Computed values

L10 CoPt [P4/mmm], +0.5% uniaxial strain along [001] by r2SCAN meta-GGA -> volume 13.4 Å³/atom [measured: unstrained CoPt (P4/mmm): volume 13.34 Å³/atom (diffraction)]